Within TASK, Ga7As6Sb (space group R3m) is found to have a theoretical bandgap energy of 0.48 eV.
Within mTASK, Mg3WN4 (space group C2/m) (+1% biaxial strain in the (001) plane) is found to have a theoretical bandgap energy of 3.02 eV.
Within WC, LaYFe2CSi2 (space group Cm) ([010] axis strained uniaxially by -1.2%) is found to have a theoretical bandgap energy of 0.00 eV.
Within r²SCAN, HfNi4S4 (space group I-42m) (+1% biaxial strain in the (110) plane) is found to have a theoretical bandgap energy of 0.00 eV.
copper indium telluride (space group Pmn21) was studied in HSE, where its theoretical bandgap energy equals 0.32 eV. Measurements on CuInTe2 (I-42d) find a band gap of 0.95 eV.
C5FeSe5 (space group C2/c) was studied in HSE, where its theoretical bandgap energy equals 2.26 eV.
Within HSE, Pt4Au3Sn (space group I4/mmm) (same cell size and shape as Pt4Cu3Sn) is found to have a theoretical bandgap energy of 0.00 eV.
Ti3Ni (space group I4/mmm) was studied in GGA-PBEsol, where its theoretical bandgap energy equals 0.00 eV.
RaHg2P2 (space group P-3m1) was studied in HSE, where its theoretical bandgap energy equals 0.00 eV.
Within GGA-PBEsol, Ti4VGa3 (space group I4/mmm) is found to have a theoretical bandgap energy of 0.00 eV.
zinc metastannate (space group R-3c) was studied in DFT-LDA, where its theoretical bandgap energy equals 1.32 eV. Measurements on ZnSnO3 (phase not stated) find a band gap of 3.5 eV (1e+20 carriers per cm³).
Within HISS, Nb3Ru5Ni4 (space group Pmmm) (under biaxial strain of -1% in the (100) plane) is found to have a theoretical bandgap energy of 0.00 eV.
HfOI2 (space group R3m) was studied in r²SCAN+D3(BJ), where its theoretical bandgap energy equals 1.40 eV.
Within DFT-LDA, SrCaPb (space group Pnma) (+1.2% [010]/[001] shear strain) is found to have a theoretical bandgap energy of 0.31 eV.
Within GGA-PBEsol, Ca2CdO3 (space group P-3m1) is found to have a theoretical bandgap energy of 2.39 eV.
Sc4AsS4 (space group I4/m) was studied in GGA-PBEsol, where its theoretical bandgap energy equals 0.00 eV.
double perovskite LiLa2TaO6 was studied in r²SCAN, where its theoretical bandgap energy equals 4.47 eV.
Within HSE, CoNi3Sn2 (space group P-3m1) (under biaxial strain of -1.2% in the (0001) plane) is found to have a theoretical bandgap energy of 0.00 eV.
Within GLLB-SC, Cu2ZnO4 (space group I41/a) (+2.4% biaxial strain in the (001) plane, other dimensions held) is found to have a theoretical bandgap energy of 1.22 eV.
Co3GaAl2In (space group C2/m) was studied in DFT-LDA, where its theoretical bandgap energy equals 0.00 eV.
ordered HgS0.5Se0.5 (space group Pmmn) (same cell size and shape as Cd2SSe) was studied in DFT-LDA, where its theoretical bandgap energy equals 0.00 eV.
In2MnZnF6 (space group Fm-3m) ([110] axis strained uniaxially by -1%) was studied in HSE, where its theoretical bandgap energy equals 3.66 eV.
Within OFR2, A15 V3Ge (space group Pm-3n) (+2.25% [001]/[110] shear strain) is found to have a theoretical bandgap energy of 0.00 eV. Experiment gives unstrained V3Ge (Pm-3n) a band gap of 0 eV (a metal, no gap).
Within r²SCAN+rVV10, hexagonal strontium nickelate is found to have a theoretical bandgap energy of 1.65 eV.